[HSE06+D3] triclinic C2H6N10O2 (P-1), (001)-plane biaxial strain: +1%: theoretical band gap = 4.7 eV
[LDA+U] C10H10FeN4O10 (P-1), at 1.5 GPa: theoretical band gap = 0.7 eV
[r2SCAN] SrPtGe2 (R-3m): average DOS within approximately ±0.2 eV of the Fermi level = 0.292 states/eV per atom, mean Fermi speed = 7.524 10⁵ m/s
[WC] cubic GaAl3N4 (Pm-3m): theoretical E_g^dir = 1.941 eV; vs experimental value: GaAl3N4 (alloy, P63mc): band gap = 5.2 eV (film, doped, 295 K, photoluminescence)
[vdW-DF-C09] orthorhombic Ga2InPdLa (Imm2), (100)-plane biaxial strain: +3%: average DOS within approximately ±0.2 eV of the Fermi level = 0.543 states/eV per atom
[PET-OMAD-S (machine-learned potential)] beta-lutetium pyrosilicate: mean atomic volume = 13 A^3/atom; vs experimental value: volume = 12.51 Å³/atom (293 K, diffraction)
[HSE06+D3] CTe2 (Pbcn), +1.6% biaxial strain in the (001) plane, other dimensions held: theoretical band gap = 1.7 eV
[LDA] monoclinic Ag5Pd4 (C2/m): average DOS within approximately ±0.2 eV of the Fermi level = 0.354 states/eV per atom
[PBEsol] Hg8SeTe7 (Pmm2), +2.4% biaxial strain in the (001) plane: mean atomic volume = 34 A^3/atom
[PBE0@PBE] tetragonal Zr3HfO8 (P-4m2): theoretical band gap = 6.9 eV
[MACE-MPA-0 (machine-learned potential)] tetragonal Ta2VSi2 (P4/mbm): mean atomic volume = 15 A^3/atom
[LDA] CaLaGaSn (Amm2): mean atomic volume = 28 A^3/atom
[r2SCAN] hexagonal Al3RuHf2 (P63/mmc), uniaxial [11-20] strain of +2.4%: average lateral strain = -0.588 %
[HISS] orthorhombic triiron boride (Fe3B) (Pnma), (010)-plane biaxial strain: -1%: theoretical band gap = 0.0 eV
[r2SCAN] tetragonal IrHfSb (P42/mmc): average DOS within approximately ±0.4 eV of the Fermi level = 0.427 states/eV per atom, total energy with respect to the F-43m-ordered phase = 382.7 meV per atom
[LDA] tetragonal NbGaBa2O6 (P4/mmm) (remark: doubtful): hole conductivity effective mass (directional harmonic mean) = 1.380 m_0
[PET-MAD-S 1.6 (machine-learned potential)] monoclinic Pt4WMo (C2/m), (100)-plane biaxial strain: -1.6%: ΔE vs. the undeformed cell = 14.29 meV per atom, mean biaxial stress (tension positive) = -9.684 GPa
[PBEsol] Y3AuIn5 (P-62m): elastic stiffness coefficient c33 = 117.0 GPa, elastic stiffness coefficient c44 = 55.65 GPa, polycrystalline Poisson's ratio ν (Hill average) = 0.281, speed of sound (longitudinal, polycrystalline) = 3.898 km/s, polycrystalline shear wave velocity = 2.153 km/s, θ_D^el = 248.3 K
[PBEsol] monoclinic KCN5O2 (Cc), (001)-plane biaxial strain: -1% (remark: doubtful): electron band mass = 5.51 m_0
[r2SCAN+rVV10] monoclinic Ti4Se3Te5 (Cm): calculated density = 5.731 g cm⁻³, mean nearest-neighbor separation = 2.657 Å, unit-cell parameter a = 26.67 Å, unit cell dimension b = 3.662 Å, lattice constant c = 6.340 Å, angle between the a and c axes of the conventional cell = 93.86 °
[HSE06] tetragonal Ni3Cu3Fe (I4mm) (remark: doubtful: it relaxed to a cell whose proportions differ from the given one's by over 8%): mean atomic volume = 12 A^3/atom
[r2SCAN-L] tetragonal lithium orthoniobate (Li3NbO4) (I-42m): mean atomic volume = 11 A^3/atom; vs experimental value: Li3NbO4 (C2/m): volume = 9.48 Å³/atom (300 K, diffraction)
[LAK] tetragonal AlWV2 (P42/mmc): mean atomic volume = 15 A^3/atom
[HSE06] MgLiCuSiSTe3 (P1): theoretical E_g^dir = 2.070 eV, median optical excitation energy = 5.779 eV